Computed values

Within DD-RSH-CAM, Lu(Mg) in beta-NaFeO2-type MgN2Si (1 in 8) is found to have a calculated largest energy gap near the Fermi level of 4.785 eV, a calculated energy gap between occupied and unoccupied states of 1.022 eV, a net spin magnetization integrated over the cell of 1 Bohr magnetons and a maximum spin magnetic moment on a single atom of 0.154 Bohr magnetons. In experiments on undoped MgN2Si (Pna21), the band gap is 5.6 eV (X-ray emission and absorption). Within r²SCAN+rVV10, tetragonal MnNbPd2 (space group P4/mmm) is found to have an electronic density of states near the Fermi level (within about 0.4 eV) of 0.449 states/eV per atom, a spin polarization around the Fermi energy of -79.57 % and a maximum spin magnetic moment on a single atom of 3.462 Bohr magnetons. W(Ru) in orthorhombic N2Ru (space group Pnnm) (1 in 8) was studied in r2SCAN meta-GGA, where its ΔE_sub equals -0.45 eV. Within SCAN+rVV10, trigonal In6PtSr2 (space group P-3m1) (remark: doubtful: it includes the strain energy of another functional's geometry) is found to have a heat of formation of -0.58 eV/atom. Within DFT (PBEsol), cubic Al5S8 (space group F-43m) is found to have a calculated bandgap energy of 0.00 eV. Within TM, tetragonal Cs2CuI6Mn (space group I4/mmm) is found to have a net magnetization of 0.40 μB/atom. Within HSE06 hybrid DFT, triclinic Al3Ga4Sb7 (space group P1) is found to have a calculated largest energy gap near the Fermi level of 1.347 eV and a calculated energy gap between occupied and unoccupied states of 1.347 eV. Within TM, monoclinic ordered Sn0.4Si0.2Ge0.4 (space group Cm) (remark: doubtful: it includes the strain energy of another functional's geometry) is found to have a heat of formation of 0.09 eV/atom. o-P2Si (space group Pnma) was studied in HSE06+D3(BJ), where its calculated largest energy gap near the Fermi level equals 1.965 eV and its calculated energy gap between occupied and unoccupied states equals 1.965 eV. In experiments on it, the optical gap is 2.06 eV (5.5 K, A-exciton photoluminescence). Within AM05, Ba(Ga)^0 in tetragonal Al4Ba2GaSi3 (space group P-4m2) (40-atom cell) is found to have an electronic density of states near the Fermi level (within about 0.4 eV) of 0.452 states/eV per atom. Within DFT (PBEsol), monoclinic ordered Zn0.5Hg0.5Se (space group Cm) is found to have a polycrystalline shear wave velocity of 1.664 km s⁻¹ and an elastic-constant Debye temperature T_D of 189.4 K. Within SCAN+rVV10, Be(Si) in hexagonal C2SiTi3 (space group P63/mmc) (1 in 8) is found to have an electronic density of states near the Fermi level (within about 0.4 eV) of 0.286 states/eV per atom. Within HISS, monoclinic Ca3Ge4Zn2 (space group C2/m) is found to have an electronic density of states near the Fermi level (within about 0.2 eV) of 0.136 states/eV per atom. Within SOGGA, CoNi4Cu3 (space group P3m1) is found to have an electronic density of states near the Fermi level (within about 0.2 eV) of 1.208 states/eV per atom, a spin polarization around the Fermi energy of -68.89 % and a maximum spin magnetic moment on a single atom of 1.632 Bohr magnetons. Within DFT (PBEsol), orthorhombic RuScTa2 (010) (space group Immm) (9.0 Å film) is found to have a calculated bandgap energy of 0.00 eV. A neutral Ni-on-V antisite in VNiGa (space group I4mm) (27-atom cell, from the pure elements) was studied in HSE06 hybrid DFT (remark: doubtful: it includes the strain energy of another functional's geometry), where its formation energy equals 0.65 eV. Within r²SCAN+D3(BJ), Sr(K) in rhombohedral KLa2O6Ta (space group R3) (1 in 4) (remark: doubtful: the cells may differ in a second way, such as a distortion that only some of them made, so their differences needn't come from the stated change) is found to have a ΔE_sub of -1.31 eV. Nb2Rh2InSb (space group I-42d) was studied in PET-OMAD-S (machine-learned potential), where its heat of formation equals -0.42 eV/atom. monoclinic La7O12Y (space group Pm) was studied in DFT (PBEsol), where its calculated bandgap energy equals 2.25 eV. tetragonal FeZn (110) (space group P4/mmm) (5.4 Å film) was studied in r²SCAN+rVV10, where its work function Φ equals 4.47 eV. Within DFT (PBEsol), monoclinic Se4Ta2Ti (010) (space group C2/m) (8.5 Å film) is found to have an E_surf of 1.16 J/m². Al(Si) (3-fold site) in monoclinic FeSc2Si2 (space group C2/m) (1 in 12) was studied in DFT (PBEsol), where its electronic density of states near the Fermi level (within about 0.4 eV) equals 0.685 states/eV per atom. monoclinic CoITe (space group C2/m) was studied in LDA+U, where its atomic volume equals 24.2 A^3/atom. Mo2CoIr2Si4 (space group Imm2) was studied in BEEF-vdW (remark: doubtful: it includes the strain energy of another functional's geometry), where its heat of formation equals -0.28 eV/atom.